{"formula": "ZnThN2", "sg": "Pmmn", "xc": "PBEsol", "K0 [GPa]": 109}
{"formula": "A15 Cr3Ge", "case": "-1% equibiaxial strain in (001)", "xc": "HSE06", "atomic volume [Å^3/atom]": 11.3}
{"formula": "NaH2N", "sg": "P-421m", "xc": "HSE06+D3", "theoretical smallest direct gap [eV]": 4.060}
{"formula": "Rb2AuCl", "sg": "R-3m", "xc": "PBEsol", "heat of formation [eV atom⁻¹]": -1.01}
{"formula": "Nb4AuSiC2", "sg": "P-6m2", "xc": "vdW-DF3-opt2", "mean density of states in a window of roughly ±0.2 eV centred on EF [states/eV per atom]": 0.557}
{"formula": "Li2InGaSe4", "sg": "I-4", "xc": "r2SCAN+D3(BJ)", "atomic volume [Å^3/atom]": 24.3}
{"formula": "Rh2In3", "sg": "P-3m1", "xc": "HSE06", "atomic volume [Å^3/atom]": 19.1}
{"formula": "Ti2NAs", "sg": "R3m", "xc": "PBEsol", "mean density of states in a window of roughly ±0.2 eV centred on EF [states/eV per atom]": 0.230, "mean magnitude of the group velocity on the Fermi surface [10⁵ m/s]": 3.652, "arithmetic mean of the Voigt and Reuss shear moduli [GPa]": 125.6, "E_VRH [GPa]": 310.0, "stiffness matrix element C11 [GPa]": 326.6, "stiffness matrix element C12 [GPa]": 103.6}
{"formula": "La2Y2O4TeSe", "sg": "Amm2", "case": "+1% biaxial strain in the (001) plane", "xc": "GAM", "mean electronic dielectric constant ε∞": 7.016, "directionally averaged long-wavelength refractive index": 2.649}
{"formula": "Cs2Sn2O3", "sg": "R-3m", "xc": "GAM", "remark": "doubtful", "mean electronic dielectric constant ε∞": 4.497, "directionally averaged long-wavelength refractive index": 2.121}
{"formula": "scheelite-type lutetium orthovanadate", "case": "+2.4% equibiaxial strain in (110)", "xc": "optB88-vdW", "theoretical smallest direct gap [eV]": 2.473, "experiment": "unstrained LuVO4 (I41/amd): band gap = 3.87 eV (luminescence excitation spectra)"}
{"formula": "In3GaAl2P6", "sg": "P-4m2", "xc": "HSE06", "theoretical smallest direct gap [eV]": 2.260}
{"formula": "Ba2OTe", "sg": "P4/nmm", "xc": "r2SCAN+D4", "heat of formation [eV atom⁻¹]": -2.50}
{"formula": "Ag3In2GaTe6", "sg": "C2", "xc": "PBE0", "theoretical Eg [eV]": 1.21}
{"formula": "CsRb3TeHI", "sg": "Imm2", "case": "[100], [010] shear strain component = +4.5%", "xc": "r²SCAN", "energy relative to the unstrained structure [meV atom⁻¹]": 1.634, "shear stress σs [GPa]": 0.271}
{"formula": "Hf2OSe", "sg": "R3m", "xc": "PBEsol", "remark": "doubtful", "c-axis unscreened plasma energy [eV]": 4.755, "ρ0 × λ (∥ c) [10⁻¹⁶ Ω m²]": 13.30}